First-principles data

When K2Se (Fm-3m) is measured, the volume is 37.69 Å³/atom (diffraction).
Q: What does GGA-PBEsol give for antifluorite K2Se (space group Fm-3m)?
A: The volume is 37 Å³ per atom.

Q: What does PET-OMat-S+D3(BJ) (machine-learned potential) give for a Co dopant on a Cu site in CuAg₃Cl₄ (space group P-43m) (1 in 4)?
A: The substitution energy is 0.8 eV.